Computed values

Formula & Symmetry & Case & Theory & Remark & Result & lab value \\
\hline
Ba2MnTe3 & Pnma & Br substituting for Te (site 3 of 3), 1 in 24 & r2SCAN & not the ground state & cell parameter a 9.799 angstrom; unit-cell edge length b 4.761 angstrom; c 19.05 angstrom; mean nearest-neighbor distance d$_{NN}$ of the dopant site 2.666 angstrom; change in average atomic volume -0.653 % & - \\
PdNiGe & P4/nmm & Sb substituting for Pd, 1 in 8 & r2SCAN & - & average DOS within approximately ±0.4 eV of the Fermi level 0.383 states/eV per atom & - \\
tetragonal RbCsBrI & P4/mmm & point defect Te$_{\mathrm{I}}$, 25% Te & LDA & - & calculated maximum gap around the Fermi energy 2.730 eV; calculated gap between the highest occupied and lowest unoccupied levels 0.000 eV & - \\
monoclinic W$_{2}$Ca$_{2}$N$_{5}$ & C2/m & (0 0 1) surface plane, 17.1 Å film & HSE06 & - & E$_{vac}$ − E$_{F}$ 2.68 eV & - \\
Ru4CuAl5 & P4/mmm & - & PET-OMAD-S (machine-learned potential) & without LO-TO splitting & maximum zone-center phonon frequency (no LO-TO splitting) 366 cm^-1 & - \\
Hf5CuZn4 & P4/mmm & (101) surface, 9.5 Å film & HSEsol & doubtful: it includes the strain energy of another functional's geometry & E$_{surf}$ 2.26 J/m^2 & - \\
orthorhombic Zn$_{3}$Cu$_{2}$ & Fdd2 & (1 0 0) surface plane, 4.3 Å film & r2SCAN & - & E$_{surf}$ 1.04 J/m^2 & - \\
BaP$_2$SrZn & Cmc2$_1$ & (100) slab, t$_{film}$ = 8.5 Å & r2SCAN & - & ionization energy 3.25 eV & - \\
tetragonal NiCeB$_{4}$ & I4/mmm & neutral point defect V$_{\mathrm{Ce}}$ (20-fold site), 24-atom cell, from the pure elements & HSE06 & doubtful: it includes the strain energy of another functional's geometry & defect formation energy 6.45 eV & - \\
cubic AlCuPtMn & F-43m & (1 1 0) surface plane, 10.6 Å film & vdW-DF-cx & - & average DOS within approximately ±0.2 eV of the Fermi level 0.450 states/eV per atom; spin polarisation in the vicinity of the Fermi level -11.39 %; highest spin moment of any atom 3.929 Bohr magnetons & - \\
trigonal CoAs$_{2}$O$_{6}$ & P-31m & (10-11) surface plane, 12.1 Å film & r2SCAN & not the ground state & ionization energy 6.75 eV & - \\
rhombohedral Zn$_{3}$CdSe$_{3}$Te & R3m & - & Stillinger-Weber (force field) & - & Voigt–Reuss–Hill shear modulus 30.66 GPa; VRH Young's modulus 79.51 GPa; C$_{11}$ 106.8 GPa; C$_{12}$ 43.37 GPa; C$_{13}$ 42.44 GPa; C$_{33}$ 117.0 GPa & - \\
monoclinic In$_{6}$NiRh$_{5}$ & P2/m & (0 0 1) surface plane, 20.5 Å film & optB88-vdW & - & average DOS within approximately ±0.2 eV of the Fermi level 0.458 states/eV per atom & - \\
monoclinic silver carbonate & - & point defect Ru$_{\mathrm{Ag}}$, 1 in 12 & PBEsol & - & total spin magnetic moment of the cell 2.992 Bohr magnetons & - \\
Hf2Sn3S10 & P-3m1 & neutral S vacancy (site 5 of 5), 45-atom cell, from the pure elements & rVV10 & - & defect formation energy 1.39 eV & - \\
rhombohedral ordered Ta$_{0.75}$Nb$_{0.25}$Se$_{2}$ & R3m & - & TM & doubtful: the cells may differ in a second way, such as a distortion that only some of them made, so their differences needn't come from the stated change & average DOS within approximately ±0.4 eV of the Fermi level 0.629 states/eV per atom & - \\
orthorhombic PtNa$_{2}$Se$_{2}$ & Cmc2$_{1}$ & point defect Cd$_{\mathrm{Na}}$ (8-fold site), 1 in 12 & r2SCAN & - & cell parameter a 3.707 angstrom; unit-cell edge length b 10.68 angstrom; c 11.35 angstrom; mean dopant–neighbour distance over the 8 closest atoms 3.109 angstrom; change in average atomic volume -0.341 % & - \\
orthorhombic GaNi$_{2}$Y$_{2}$ & Immm & (0 1 0) surface plane, 10.6 Å film & r2SCAN & - & E$_{vac}$ − E$_{F}$ 3.74 eV & - \\
CoPdNi2 & P3m1 & (11-20) surface, 6.4 Å film & MACE-MPA-0 (machine-learned potential) & - & E$_{surf}$ 1.97 J/m^2 & - \\
monoclinic NiPt$_{3}$Fe$_{4}$ & C2/m & - & PBEsol & - & average DOS within approximately ±0.4 eV of the Fermi level 0.800 states/eV per atom; spin polarisation in the vicinity of the Fermi level -25.03 %; Voigt–Reuss–Hill shear modulus 102.7 GPa; VRH Young's modulus 267.9 GPa; highest spin moment of any atom 2.840 Bohr magnetons; ν$_{H}$ 0.304 & - \\
Sn3Si4Ge7 & Imm2 & neutral Sn vacancy (site 3 of 3), 28-atom cell, from the pure elements & r²SCAN+SOC & doubtful: it includes the strain energy of another functional's geometry & defect formation energy 2.78 eV & - \\
hexagonal FeMnSi & P-62m & (10-10) surface plane, 10.9 Å film & PBEsol+DMFT & - & long-time d-shell moment in the paramagnet (maximum over sites) 3.353 Bohr magnetons; max. d-shell μ$_{inst}$ 3.537 Bohr magnetons & - \\
orthorhombic VRb$_{2}$Cl$_{3}$F & Immm & - & MACE-MPA-0 (machine-learned potential) & not the ground state & lowest optical phonon frequency at Γ (imaginary shown as negative) 39.17 cm^-1 & - \\
tetragonal Al$_{4}$Cu$_{3}$Mn & P4/mmm & neutral point defect V$_{\mathrm{Mn}}$, 32-atom cell, from the pure elements & PET-OMat-S (machine-learned potential) & - & defect formation energy 1.08 eV & - \\
hexagonal PdYMg & P-62m & - & r²SCAN+D3(BJ)-ATM & - & calculated bandgap energy 0.00 eV & - \\
tetragonal TiSn$_{2}$O$_{4}$ & P4$_{2}$/mbc & - & HLE17 & - & calculated maximum gap around the Fermi energy 1.139 eV; calculated gap between the highest occupied and lowest unoccupied levels 1.139 eV & optical gap = 1.5 eV (roughly, the onset of the photovoltage, at an unstated temperature, by surface photovoltage spectroscopy, on a powder) \\
monoclinic BiCaS$_{2}$Br & C2/m & - & HSE12 & - & calculated bandgap energy 2.98 eV & - \\
tetragonal SnSrRb$_{2}$Te$_{4}$ & I-42m & (1 0 0) surface plane, 13.0 Å film & TPSS & - & calculated minimum direct band gap 1.485 eV & - \\
TaO2F & Imma & neutral Ta vacancy, 32-atom cell & DD-RSH-CAM & - & calculated maximum gap around the Fermi energy 2.604 eV; calculated gap between the highest occupied and lowest unoccupied levels 0.629 eV; total spin magnetic moment of the cell 3 Bohr magnetons; highest spin moment of any atom 0.684 Bohr magnetons & undoped TaO2F (perovskite-type with empty A site, Pm-3m): band gap = 4.1 eV (powder, diffuse reflectance) \\
trigonal NbTi$_{5}$C$_{2}$N$_{4}$ & P3m1 & neutral point defect V$_{\mathrm{Ti}}$ (site 5 of 5), 48-atom cell & r2SCAN & - & mean outward relaxation of the nearest neighbours around the defect 0.082 angstrom; maximum host-atom displacement 0.119 angstrom & - \\
Sc5Ag4Al & P4/mmm & (110) surface, 7.2 Å film & r²SCAN+D3(BJ) & - & E$_{vac}$ − E$_{F}$ 3.69 eV & - \\
orthorhombic Bi$_{2}$MgBa$_{2}$ & Cmc2$_{1}$ & - & r2SCAN & - & E$_{f}$ -1.02 eV atom⁻¹ & - \\